Calculated properties

HSE06 gives ZnIn3AsTe4 [P1] a calculated widest gap near the Fermi level of 1.491 eV and a calculated gap between filled and empty levels of 1.491 eV.
r2SCAN gives K3BiO4 [P-1] (remark: doubtful) a calculated widest gap near the Fermi level of 2.325 eV.
HISS gives Sc substituting for Al (site 1 of 2) in Zn3Al2Se6 [R3] (1 in 8) a calculated widest gap near the Fermi level of 3.275 eV and a calculated gap between filled and empty levels of 3.275 eV.
HSE06 gives a neutral Ca monovacancy (site 1 of 2) in Ca4Sn3GeN8 [R-3m] (32-site supercell) a calculated widest gap near the Fermi level of 2.459 eV, a calculated gap between filled and empty levels of 0.000 eV, a net spin moment of the cell of 2 μB and a largest spin moment on one atom of 0.153 μB.
RS-DDH predicts that a S dopant on a P site in CuAl3P2Se2 [P-4m2] (1 of 8 replaced) has a calculated widest gap near the Fermi level of 1.334 eV and a calculated gap between filled and empty levels of 0.000 eV.
TASK gives Mn2SCl2 [C2/m] a calculated widest gap near the Fermi level of 3.474 eV and a calculated gap between filled and empty levels of 3.474 eV.
DD-RSH-CAM gives a Ge dopant on an O site in LN-type zinc metastannate (1 of 24 replaced) a calculated widest gap near the Fermi level of 2.094 eV and a calculated gap between filled and empty levels of 1.898 eV. When undoped ZnSnO3 (R3c) is measured, the band gap is 3.4 eV.
HSE06 predicts that a neutral O monovacancy (site 5 of 10) in hilgardite-1A (Ca2H2B5O10Cl) [P1] (40-site supercell) has a calculated widest gap near the Fermi level of 5.692 eV and a calculated gap between filled and empty levels of 5.692 eV.
PBE0 predicts that chromyl fluoride [P21/c] (remark: doubtful: a label or description may not fit the structure that was computed) has a calculated widest gap near the Fermi level of 5.203 eV and a calculated gap between filled and empty levels of 5.203 eV.
HSE06 gives a Mo dopant on a Si site in SiC2N4 [Pn-3m] (1 of 8 replaced) (remark: doubtful) a calculated widest gap near the Fermi level of 2.268 eV.
HSEsol predicts that neutral interstitial O in BaH4O3 [Pmc21] (32-site supercell) has a calculated widest gap near the Fermi level of 5.674 eV and a calculated gap between filled and empty levels of 5.674 eV.
HSE06 gives a Cd dopant on an In site in ZnInNO [Pmc21] (1 of 8 replaced) a calculated widest gap near the Fermi level of 0.411 eV, a calculated gap between filled and empty levels of 0.407 eV, a net spin moment of the cell of 1 μB and a largest spin moment on one atom of 0.303 μB.
DSH gives Sr substituting for Ba in BaYCuSe3 [Cmcm] (1 in 6) a calculated widest gap near the Fermi level of 2.504 eV and a calculated gap between filled and empty levels of 2.504 eV.
DD-RSH-CAM predicts that Cs5CuAs2 [R-3m] (remark: doubtful: the step to a band edge, which was taken from another method's bands, may not hold here) has a calculated widest gap near the Fermi level of 1.602 eV and a calculated gap between filled and empty levels of 1.602 eV.
HISS+SOC predicts that a Ge dopant on a Si site in Cu2ZnSiSe2Te2 [C2] (1 of 4 replaced) has a calculated widest gap near the Fermi level of 1.379 eV and a calculated gap between filled and empty levels of 1.379 eV.
PBEsol gives a Li dopant on a vanadium site in wolframite-type indium vanadate [P2/c] (1 of 4 replaced) a calculated widest gap near the Fermi level of 1.153 eV and a calculated gap between filled and empty levels of 0.000 eV.
DD-RSH-CAM gives GaAlB2As4 [Amm2] a calculated widest gap near the Fermi level of 1.227 eV and a calculated gap between filled and empty levels of 1.227 eV.
r2SCAN+rVV10 gives K3Na3Pt3SbTe5 [Cm] (middle pair) (remark: doubtful) a calculated widest gap near the Fermi level of 0.413 eV.
HSE06 gives a Te dopant on a Ga site in chalcopyrite silver gallium selenide [I-42d] (10% Te-doped) a calculated widest gap near the Fermi level of 0.951 eV, a calculated gap between filled and empty levels of 0.951 eV, a net spin moment of the cell of 1 μB and a largest spin moment on one atom of 0.290 μB. As measured, undoped AgGaSe2 (I-42d) has a band gap of 1.83 eV.
HSE06 predicts that a Pb dopant on a W site in tetragonal barium tungstate (25% Pb-doped) has a calculated widest gap near the Fermi level of 1.704 eV, a calculated gap between filled and empty levels of 1.363 eV, a net spin moment of the cell of 2 μB and a largest spin moment on one atom of 0.794 μB.
r2SCAN predicts that a neutral Te monovacancy (site 2 of 6) in CdZn2Te3 [P3m1] (36-site supercell) has a calculated widest gap near the Fermi level of 1.341 eV and a calculated gap between filled and empty levels of 1.341 eV.
DD-RSH-CAM predicts that a neutral F monovacancy in SrZn2F6 [P-31m] (27-site supercell) has a calculated widest gap near the Fermi level of 6.036 eV, a calculated gap between filled and empty levels of 3.977 eV, a net spin moment of the cell of 1 μB and a largest spin moment on one atom of 0.078 μB.
DSH gives Si substituting for O (next to 4 Ca) in Ca2Ta2O7 [Fd-3m] (1 in 28) a calculated widest gap near the Fermi level of 2.804 eV, a calculated gap between filled and empty levels of 1.542 eV, a net spin moment of the cell of 2 μB and a largest spin moment on one atom of 0.860 μB.
HSE06+D3(BJ) gives Te substituting for Se (site 2 of 3) in HfSe3 [P21/m] (1 in 24) a calculated widest gap near the Fermi level of 0.927 eV and a calculated gap between filled and empty levels of 0.927 eV. Measurements on undoped HfSe3 (P21/m) find a band gap of 1.02 eV.